According to DD-r2SCANH+SOC, Cs$_{4}$TlBr$_{5}$ in I4 has a calculated smallest valence-to-conduction band gap at the same k-point of 6.071 eV.

According to LDA, Ge$_{4}$Se$_{3}$S in Cm has a calculated smallest valence-to-conduction band gap at the same k-point of 0.947 eV.

At the evGW0@r2SCAN level, MgCd2WO6 in R3 (+3% shear strain between [0001] and [11-20]) shows a calculated smallest valence-to-conduction band gap at the same k-point of 4.064 eV.

At the HSE level, Sc$_{5}$Al$_{3}$N$_{8}$ in R$\bar{3}$m shows a calculated smallest valence-to-conduction band gap at the same k-point of 2.741 eV and a directionally averaged hole effective mass (harmonic mean) of 0.446 mₑ.

According to BLYP, InAl$_{3}$As$_{4}$ in P$\bar{4}$3m has a calculated smallest valence-to-conduction band gap at the same k-point of 0.817 eV.

According to HSE12s+SOC, Cu$_{2}$ZnHfS$_{4}$ in I$\bar{4}$2m (+1.6% biaxial strain in the (001) plane) has a calculated smallest valence-to-conduction band gap at the same k-point of 2.495 eV.

According to RS-DDH, Y$_{2}$Ga$_{2}$AlN$_{5}$ in R$\bar{3}$m (on the lattice of Y2Sc2AlN5) has a calculated smallest valence-to-conduction band gap at the same k-point of 2.405 eV.

At the HSEsol level, NaLiCdO2 in C2/m (+1.5% biaxial strain in the (001) plane) shows a calculated smallest valence-to-conduction band gap at the same k-point of 2.414 eV, an E(ε) − E(0) of 2.382 meV atom⁻¹ and a ⟨σ$_{∥}$⟩ (tension positive) of 1.985 GPa.

At the BLYP+D3(BJ) level, CaO$_{4}$Br$_{2}$ in Ccce (on the lattice of SrO4Br2) shows a calculated smallest valence-to-conduction band gap at the same k-point of 1.688 eV.

At the HSE level, Rb$_{2}$ZrClI$_{3}$Br$_{2}$ in Cm shows a calculated smallest valence-to-conduction band gap at the same k-point of 2.992 eV.

At the M05 level, epsilon-indium monoselenide shows a calculated smallest valence-to-conduction band gap at the same k-point of 2.106 eV. When it is measured, the band gap is 1.31 eV (4 K, near-band-edge photoluminescence peak).

According to LDA, Sb$_{2}$Se$_{2}$Te in R$\bar{3}$m (-3% uniaxial strain along [0001], other dimensions held) (remark: doubtful: the gap is so narrow that the bands may be crossed or inverted) has a calculated smallest valence-to-conduction band gap at the same k-point of 0.028 eV.

According to HISS, Na$_{2}$SnGeCl$_{6}$ in R3 (on the lattice of Na2SnGeBr6) (remark: doubtful: a control may not isolate what it is meant to, or may not be quite as described) has a calculated smallest valence-to-conduction band gap at the same k-point of 5.528 eV.

At the GFN1-xTB (tight binding) level, B2NP in R3m (+1.5% biaxial strain in the (0001) plane, other dimensions held) shows a calculated smallest valence-to-conduction band gap at the same k-point of 0.770 eV.

According to GW (G0W0 from HSE06), B$_{2}$CS in I$\bar{4}$2d has a calculated smallest valence-to-conduction band gap at the same k-point of 2.577 eV.

At the r²SCAN level, ScAlN$_{2}$ in P3m1 (at 7.5 GPa) shows a calculated smallest valence-to-conduction band gap at the same k-point of 3.659 eV.